Computed values

At the r²SCAN level, TaNb$_2$Mo$_2$W$_6$ (space group Cm, monoclinic) shows a mean atomic volume of 16 Å^3/atom.
According to r²SCAN, In$_7$P$_2$As$_3$Sb$_2$ (space group Cm, monoclinic) has a ΔH$_f$ of -0.3 eV atom⁻¹.
According to PBEsol+DMFT, TlTiSe$_2$ (space group C2/c, monoclinic) has a computed band gap of 0.0 eV.
At the HSE06 level, Fe$_2$ZnGa (space group I4/mmm, tetragonal) shows a density of states within about 0.4 eV of the Fermi energy of 0.257 states/eV per atom and a largest local spin magnetic moment μ$_{spin}$ of 2.920 μ_B.
At the LDA level, CaK$_2$Se$_2$ (space group P$\bar{3}$m1, trigonal) (+1.6% biaxial strain in the (10-10) plane) (remark: doubtful) shows a harmonic mean of the directional hole effective masses of 2.242 m₀.
According to HSE06, IrCu$_2$Al$_4$ (space group Cmmm, orthorhombic) (at 1.5 GPa) has a mean atomic volume of 14 Å^3/atom.
According to HSE06, HgMoO$_4$ (space group P2/c, monoclinic) (remark: doubtful: two programs disagree under PBEsol) has a R(589 nm) of 16.41 %.
According to PBEsol, Au$_2$Ag$_2$Sn$_3$ (space group Amm2, orthorhombic) has a mean atomic volume of 21 Å^3/atom.
According to HSE06+D3, ZrS3 (space group P21/m) (-1.5% uniaxial strain along [001]) has an effective mass of electrons of 0.73 m₀.
At the PET-OMat-S (machine-learned potential) level, LuZrN2 (space group P4/mmm) (remark: without LO-TO splitting) shows a highest optical phonon frequency at Γ of 485 cm⁻¹.
According to HSE06, C$_{12}$H$_{20}$CoN$_2$O$_{12}$ (space group C2/m, monoclinic) (at 1 GPa) has a computed band gap of 3.0 eV.
According to PBEsol, Ag$_2$CdSnSe$_3$Te (space group Cm, monoclinic) has a mean atomic volume of 29 Å^3/atom.
According to PBEsol, Na$_2$HI (space group P4/mmm, tetragonal) has a ΔH$_f$ of -0.6 eV atom⁻¹.
At the HISS+SOC level, TiMo$_2$S$_3$Se$_3$ (space group Cm, monoclinic) shows a computed band gap of 0.7 eV.
At the PBEsol level, C (space group Fd$\bar{3}$m, cubic) shows a mean atomic volume of 6 Å^3/atom. Measurements on it find a volume of 5.67 Å³/atom (283 K, diffraction).
At the HSE06 level, Ru$_2$Sb$_3$ (space group R$\bar{3}$c, rhombohedral) (on the lattice of Fe2Sb3) shows a density of states within about 0.2 eV of the Fermi energy of 0.479 states/eV per atom.
At the r²SCAN level, In$_2$AsSb (space group Pmn2$_1$, orthorhombic) shows an energy relative to the ordered Pmc21 structure of 4.717 meV/atom.
At the r²SCAN level, PdZrF6 (space group R-3) (at 3 GPa) shows a relative volume variation of -10.56 %.
According to HSE06, Hg$_3$Ga$_2$O$_6$ (space group R$\bar{3}$c, rhombohedral) has a computed minimum direct band gap of 3.286 eV.
At the r²SCAN level, Ag$_6$TeO$_6$ (space group R$\bar{3}$, rhombohedral) shows an a-axis length of 10.27 Å, a lattice parameter c of 6.102 Å, a mass per unit volume of 7.788 g/cm^3 and a mean nearest-neighbour (NN) spacing of 2.052 Å.
According to MEAM (force field), Fe$_4$CoNi$_3$ (space group P4mm, tetragonal) has a lowest optical phonon frequency at Γ (imaginary shown as negative) of 65.41 cm⁻¹.
According to HSE06, BaCaScNbO$_6$ (space group R3, rhombohedral) (on the lattice of BaSrScNbO6) has a computed minimum direct band gap of 4.727 eV and a harmonic mean of the directional hole effective masses of 2.994 m₀.
According to N12-SX, Mg$_2$CdI$_6$ (space group C2/m, monoclinic) has a computed minimum direct band gap of 3.583 eV.
At the r²SCAN level, MnFe$_8$Pt$_2$Pd (space group Amm2, orthorhombic) (+6.75% shear strain between [001] and [010]) (remark: not the ground state) shows a mean nearest-neighbour (NN) spacing of 2.556 Å, a d$_{min}$(Fe–first shell) of 2.502 Å and a longest Fe bond length in the first coordination shell of 2.776 Å.